formula, symmetry, system, experimental value, functional, remark, result
monoclinic GePtS2Se2, P2/m, -, -, LDA, -, calculated band gap 0.22 eV
rhombohedral Cu2Se (cuprous selenide), R-3m, at the lattice parameters of Cu2S, -, PBEsol, without LO-TO splitting, highest Γ-point phonon frequency 325 cm^-1
orthorhombic Ge2NbSi6Ti2Zr, C222, -1.6% (010) biaxial strain, -, PBEsol, -, unit-cell edge length a 4.820 Å; b 8.755 Å; c-axis lattice parameter 8.292 Å; D_calc 5.635 g/cc; mean nearest-neighbour (NN) spacing 2.581 Å; shortest Nb nearest-neighbour distance 2.602 Å
orthorhombic GaIn3P3Sb, Pmm2, -, -, PBE+D3(BJ), -, calculated band gap 0.00 eV
hexagonal CaHBr (calcium hydride bromide), P63/mmc, -, -, PBE0@PBE, -, calculated smallest direct gap 5.470 eV
ilmenite-type MnNiO3, -, -, "ordered moment = 2.2 μB (for Mn, neutron diffraction)", PBE+U, -, largest atomic spin magnetic moment 3.047 μB
VSnPtSe6, P3m1, +1% uniaxial strain along [11-20], -, rev-vdW-DF2, -, density of electronic states g(E) within roughly 0.2 eV on either side of the Fermi level 0.371 states/eV per atom; spin polarisation in the vicinity of the Fermi level 70.25 %; largest atomic spin magnetic moment 1.433 μB; energy relative to the unstrained structure 0.518 meV/atom; tension-positive uniaxial stress 0.752 GPa
rhombohedral AlGa, R-3m, -1.5% (10-10) biaxial strain, -, PBEsol, -, average volume per atom 16.6 Å^3/atom
rhombohedral Al2LaO6Y, R32, -, -, PBEsol, -, unit-cell edge length a 5.315 Å; c-axis lattice parameter 12.87 Å; D_calc 5.980 g/cc; mean nearest-neighbour (NN) spacing 1.985 Å; shortest Y nearest-neighbour distance 2.275 Å; maximum distance from Y to its first-shell neighbors 2.275 Å
Cu2ScGaO4, P-3m1, -, -, PW91, -, calculated smallest direct gap 1.353 eV
SrLa2SnO6, P21/c, at 6 GPa, -, PBEsol, -, average volume per atom 14.6 Å^3/atom
PtAgCu2, P2/m, +2% biaxial strain in the (001) plane, -, SevenNet-0 (machine-learned potential), -, average volume per atom 14.8 Å^3/atom
tetragonal TiWZn6, P4/mmm, +1% (001) biaxial strain, -, LDA, -, unit-cell edge length a 3.812 Å; c-axis lattice parameter 7.543 Å; D_calc 9.455 g/cc; mean nearest-neighbour (NN) spacing 2.681 Å; shortest Zn nearest-neighbour distance 2.680 Å; maximum distance from Zn to its first-shell neighbors 2.695 Å
tetragonal N3W4, I4/mmm, -, -, PBE, -, density of electronic states g(E) within roughly 0.2 eV on either side of the Fermi level 0.685 states/eV per atom
orthorhombic N2TaV, Imm2, -, -, PBEsol, -, D_calc 11.27 g/cc; mean nearest-neighbour (NN) spacing 2.120 Å; unit-cell edge length a 2.846 Å; b 5.501 Å; c-axis lattice parameter 4.893 Å; ⟨d⟩ from the Ta site to its 6 NNs 2.142 Å
rhombohedral AsSb3Se3, R3m, under uniaxial strain of -1.2% in the [1-100] direction, -, r²SCAN+rVV10, doubtful, CBM effective mass 1.88 m₀
Ti4Ge3C, P-43m, -, -, PBE, -, calculated band gap 0.00 eV
hexagonal CoMoSi, P-62m, under uniaxial strain of -0.75% in the [11-20] direction, -, PBE, -, average volume per atom 12.7 Å^3/atom
monoclinic O4Ta2Te, C2/m, under an applied pressure of 6 GPa, -, PBE, -, average volume per atom 16.5 Å^3/atom
FeCoPt, C2/m, "+3% biaxial strain in the (100) plane, other dimensions held", -, PBEsol, -, magnetization M 1.63 μ_B/atom
monoclinic Mg5O6Zn, P2/m, "-3.6% uniaxial deformation along [001], cell otherwise fixed", -, PBE, -, static dielectric constant ε_0 11.2
GaAs (gallium(III) arsenide), -, -, volume = 22.59 Å³/atom (diffraction), PBEsol, -, average volume per atom 22.7 Å^3/atom
trigonal F12GaRb4V, P-3m1, under uniaxial strain of +3% in the [0001] direction, -, PBEsol, -, unit-cell edge length a 5.895 Å; D_calc 3.632 g/cc; mean nearest-neighbour (NN) spacing 2.049 Å; shortest Rb nearest-neighbour distance 2.696 Å; maximum distance from Rb to its first-shell neighbors 2.951 Å; mean ε_trans -0.316 %
orthorhombic HNaO4SiZn, P212121, +1.5% (100) biaxial strain, -, HSE06@PBE, "doubtful: the k-points may have missed a band edge, or a crossing of bands", calculated band gap 5.39 eV